With DFT-PBEsol, we obtain for the (010) surface of RuIrO4 (space group Cmmm) (9.5 Å film) a density of electronic states g(E) within roughly 0.2 eV on either side of the Fermi level of 0.571 states/eV per atom.
With DFT-PBE, we obtain for CuPt-ordered AlInP₂(11-20) surface (space group #160) (8.0 Å thick film) a theoretical energy gap of 1.48 eV. Experiment gives Al0.5In0.5P (alloy, F-43m) a smallest direct gap of 2.69 eV (film, 5 K).
With DFT-PBE, we obtain for a freestanding sheet of Sn₂Si₂S₂Te₅Se (remark: doubtful) a work function φ of 4.99 eV.
With DFT-PBEsol, we obtain for the (101) surface of Cu2TlS2 (space group I4/mmm) (3.6 Å film) a surface energy per unit area of 0.40 J/m^2.
Calculations on La₂Sb(100) surface (space group #139) (7.0 Å thick film) with DFT-PBE yield a surface energy per unit area of 0.78 J/m^2.
Calculations on B3 AlP(110) surface (11.6 Å thick film) with rSCAN yield a theoretical E_g^dir of 1.984 eV. Experimentally, bulk AlP (F-43m) has a smallest direct gap of 3.62 eV.
With AM05, we obtain for C substituting for N (site 3 of 4) in Ge3N4 (space group P31c) (1 in 16) (remark: doubtful) a total spin moment per cell of 0.499 μB and a largest local spin magnetic moment μ_spin of 0.188 μB.
Calculations on Mg₂Pt (space group #225) with DFT-PBE yield a density of electronic states g(E) within roughly 0.4 eV on either side of the Fermi level of 0.309 states/eV per atom.
With DFT-PBE, we obtain for Zr₇HfSi₈ (space group #5) a D_calc of 6.131 g/cc, a mean nearest-neighbour distance of 2.593 Å, a unit cell dimension a of 8.418 Å, a unit-cell edge length b of 9.945 Å, a c lattice constant of 7.539 Å and a β (conventional cell) of 116.6 degrees.
With MS2, we obtain for Ti₃HfO₈ (space group #10) a theoretical largest gap near E_F of 2.446 eV and a theoretical HOMO-LUMO energy gap ΔE_HL of 2.446 eV.
Calculations on TiHf₂N₃(001) surface (space group #71) (9.4 Å thick film) with DFT-PBE yield a work function φ of 3.62 eV.
Calculations on B substituting for Si (3-fold site) in SiC (space group C2/m) (1 in 36) with GFN1-xTB (tight binding) yield a theoretical largest gap near E_F of 0.668 eV and a theoretical HOMO-LUMO energy gap ΔE_HL of 0.000 eV. As measured, undoped SiC (4H polytype, P63mc) has a band gap of 3.26 eV.
Calculations on a (0001) film of SiO2 (about 7 Å thick, with Se for the outermost O) with PBEsol+D3(BJ) yield a theoretical E_g^dir of 2.638 eV.
With DFT-PBE, we obtain for GaAl₄InN₆ (space group #8) a D_calc of 4.476 g/cc, a mean nearest-neighbour distance of 1.923 Å, a unit cell dimension a of 11.84 Å, a unit-cell edge length b of 3.206 Å, a c lattice constant of 7.613 Å and a β (conventional cell) of 104.8 degrees.
Calculations on the (0001) surface of Hf3Sb (space group P63/mmc) (10.3 Å film) with DFT-PBE yield a mean nearest-neighbour distance of 3.019 Å, a vertical distance between the film's topmost and bottommost nuclei of 8.220 Å and a smallest interatomic separation of 2.984 Å.
With DFT-PBE, we obtain for the neutral point defect Vac_Al in AlNb₆SiC₄ (space group #187) (48 atoms/cell) a mean outward displacement of first-shell atoms from the defect site of -0.009 Å and a max. displacement of host atoms of 0.072 Å.
With LDA+U, we obtain for O'3-NiNaO₂(100) surface (10.0 Å thick film) a largest local spin magnetic moment μ_spin of 1.077 μB.
Calculations on the (100) surface of PtPdGeSi (space group Pmn21) (7.2 Å film) with WC yield a density of electronic states g(E) within roughly 0.2 eV on either side of the Fermi level of 0.389 states/eV per atom.
With DFT-PBE, we obtain for beta-MoGe₂(101) surface (6.2 Å thick film) a surface energy per unit area of 1.60 J/m^2.
Calculations on CdMgSe₂(11-20) surface (space group #156) (10.7 Å thick film) with DFT (LDA) (remark: doubtful: it includes the strain energy of another functional's geometry) yield a surface energy per unit area of 0.50 J/m^2.
Calculations on 2H-CuScO₂ (space group #194) with DFT-PBE yield a volume per atom of 13.0 Å3/atom. In the lab, it shows a volume of 12.79 Å³/atom (300 K, diffraction).
Calculations on PdSi(001) surface (space group #59) (20.0 Å thick film) with r²SCAN+rVV10 yield a work function φ of 4.11 eV.
Calculations on KCl(001) surface (6.2 Å thick film) with DFT-PBEsol yield a mean nearest-neighbour distance of 3.081 Å, a vertical distance between the film's topmost and bottommost nuclei of 3.133 Å and a smallest interatomic separation of 3.081 Å.
Calculations on a freestanding sheet of Al₂SSe with HSE06+D3(BJ) yield a theoretical energy gap of 2.83 eV.
With DFT-PBE, we obtain for the point defect I_Se (site 3 of 3) in a sheet of MoW₂S₃Se₃ (with 16.7% iodine) (remark: doubtful: the moment doesn't fit the electron count, so bands are partly filled on this k-mesh) a total spin moment per cell of 0.778 μB and a largest local spin magnetic moment μ_spin of 0.425 μB.
Calculations on NbTi(110) surface (space group #141) (9.1 Å thick film) with DFT-PBE yield a density of electronic states g(E) within roughly 0.2 eV on either side of the Fermi level of 1.545 states/eV per atom.
With HSE06@PBE, we obtain for SnSiO₄(100) surface (space group #113) (6.8 Å thick film) a theoretical energy gap of 3.71 eV.
Calculations on a freestanding sheet of edgarbaileyite (Hg₆Si₂O₇) (1-layer slab) with PBE+D3(BJ) yield an ionization energy of 5.61 eV.
With DFT-r2SCAN, we obtain for the neutral point defect Mo_Ir in PtIrMo₆ (space group #200) (relative to the pure elements, supercell of 32 atoms) (remark: doubtful: it includes the strain energy of another functional's geometry) a defect formation energy of 0.68 eV.
Calculations on rhombohedral GaF₃ with SevenNet-0 (machine-learned potential) yield a volume per atom of 12.5 Å3/atom. In experiments on it, the volume is 11.77 Å³/atom (293 K, diffraction).
With DFT-PBE, we obtain for Ga₂NP(100) surface (space group #31) (7.0 Å thick film) (remark: doubtful: it includes the strain energy of another functional's geometry) a surface energy per unit area of 0.49 J/m^2.
With DFT (LDA), we obtain for W substituting for Zr in HfZrAl (space group Ima2) (25% W) a density of electronic states g(E) within roughly 0.4 eV on either side of the Fermi level of 0.774 states/eV per atom.